{"compound": "FeCoRuGe", "space_group": "P3m1", "system": "P3m1 order with 67% unlike pairs", "method": "PET-OMat-S (machine-learned potential)", "energy of formation [eV/atom]": -0.14}
{"compound": "Cd6Na3Rb3AsP5", "space_group": "P31m, no. 157", "method": "r²SCAN", "energy of formation [eV/atom]": -0.44}
{"compound": "Nb3ZrO6", "space_group": "R-3, no. 148", "method": "HSE", "energy of formation [eV/atom]": -2.84}
{"compound": "Mo2SnB", "space_group": "R3m", "method": "GGA-PBEsol", "energy of formation [eV/atom]": -0.15}
{"compound": "YGaGe", "space_group": "P63/mmc", "method": "HSE", "energy of formation [eV/atom]": -0.69}
{"compound": "ordered CdSe0.625S0.125Te0.25", "space_group": "F222, no. 22", "method": "DFT-LDA", "remark": "doubtful: it includes the strain energy of another functional's geometry", "energy of formation [eV/atom]": -0.37}
{"compound": "Pd2ZrMg", "space_group": "Cmmm, no. 65", "method": "PET-OMAD-S (machine-learned potential)", "energy of formation [eV/atom]": -0.68}
{"compound": "SrGeZnSb2", "space_group": "Cmc21", "method": "GGA-PBEsol", "energy of formation [eV/atom]": -0.37}
{"compound": "La2Ir4GePb3", "space_group": "P-4m2", "method": "TM", "remark": "doubtful: it includes the strain energy of another functional's geometry", "energy of formation [eV/atom]": -0.22}
{"compound": "C2N2S", "space_group": "Cmce", "method": "GGA-PBEsol", "remark": "doubtful: it includes the strain energy of another functional's geometry", "energy of formation [eV/atom]": 0.65}
{"compound": "Ge5Se3Te2", "space_group": "R-3m", "method": "MACE-MPA-0 (machine-learned potential)", "energy of formation [eV/atom]": -0.17}
{"compound": "SrPtH4", "space_group": "Immm", "method": "HSE", "energy of formation [eV/atom]": -0.62}
{"compound": "BiMnO3", "space_group": "R3m", "method": "GGA-PBEsol", "energy of formation [eV/atom]": -1.48}
{"compound": "NiAl2", "space_group": "I4/mcm, no. 140", "method": "GGA-PBEsol", "energy of formation [eV/atom]": -0.49}
{"compound": "CsGeO6Cl", "space_group": "P312, no. 149", "method": "MS2", "remark": "doubtful: it includes the strain energy of another functional's geometry", "energy of formation [eV/atom]": -0.48}
{"compound": "C12H8Br2CuN4", "space_group": "P-1, no. 2", "method": "vdW-DF-cx", "remark": "doubtful: it includes the strain energy of another functional's geometry", "energy of formation [eV/atom]": 0.07}
{"compound": "EuIr2SiGe", "space_group": "P4/nmm", "method": "PBE+U", "energy of formation [eV/atom]": -0.73}
{"compound": "BeHg3STe3", "space_group": "Pmm2", "method": "SOGGA", "remark": "doubtful: it includes the strain energy of another functional's geometry", "energy of formation [eV/atom]": -0.14}
{"compound": "Co3Mo", "space_group": "P-6m2, no. 187", "method": "OFR2", "energy of formation [eV/atom]": 0.20, "experimental value": "Co3Mo (P63/mmc): formation enthalpy = -21.2 kJ/mol, or -0.05493 eV/atom (298 K, solid-electrolyte emf data)"}
{"compound": "Al5CuMn4", "space_group": "P4/mmm, no. 123", "method": "DFT-LDA", "remark": "doubtful: it includes the strain energy of another functional's geometry", "energy of formation [eV/atom]": -0.18}
{"compound": "BiCd3Cl3", "space_group": "Pm, no. 6", "method": "vdW-DF3-opt2", "energy of formation [eV/atom]": -0.70}
{"compound": "Mo2ZrSnS8", "space_group": "P2/m", "method": "MS1", "remark": "doubtful: it includes the strain energy of another functional's geometry", "energy of formation [eV/atom]": -0.69}
{"compound": "Zr2LaCd3", "space_group": "P4/mmm, no. 123", "method": "SevenNet-l3i5 (machine-learned potential)", "remark": "doubtful: it relaxed to a cell whose proportions differ from the given one's by over 8%", "energy of formation [eV/atom]": -0.12}
{"compound": "AlGa4N2As3", "space_group": "R3m, no. 160", "method": "AM05", "remark": "doubtful: it includes the strain energy of another functional's geometry", "energy of formation [eV/atom]": -0.16}